Calculated properties

B3LYP predicts that Co4Nb2O9 (P-3c1) has a heat of formation of -2.18 eV atom⁻¹.

r2SCAN0 predicts that Rb2In2(Te4O10)(TeO3)2 (P-1) has a heat of formation of -1.35 eV atom⁻¹.

revPBE gives hexagonal lanthanum bromide a heat of formation of -1.97 eV atom⁻¹. Measurements on it find a formation enthalpy of -907.2 kJ/mol, or -2.351 eV/atom.

HSE06 predicts that β-NaFeO2-type lithium thiogallate (using the r²SCAN-relaxed structure) has a calculated E_g^dir of 4.25 eV. In experiments on it, the optical gap is 4.02 eV (at 80 K, from a Tauc plot of absorption, on a single crystal).

HSE06+D3 gives osmium sesquisilicide (Pbcn) a calculated E_g^dir of 1.49 eV. When it is measured, the band gap is 2.3 eV (orthorhombic).

RPA predicts that YNiAl (P-62m) (using the r²SCAN-relaxed structure) has a crystal cohesive energy of 4.54 eV atom⁻¹.

r2SCAN0 predicts that orthorhombic PdS2 (Pbca) has an a of 5.434 Å, a lattice parameter b of 5.522 Å and a unit-cell edge length c of 8.110 Å. Measurements on it find a = 5.46, b = 5.541, c = 7.531 Å (diffraction, on the paper's own axes).

r2SCAN gives Cr5B3 (I4/mcm) a spin moment per Cr atom of 0.00 Bohr magnetons.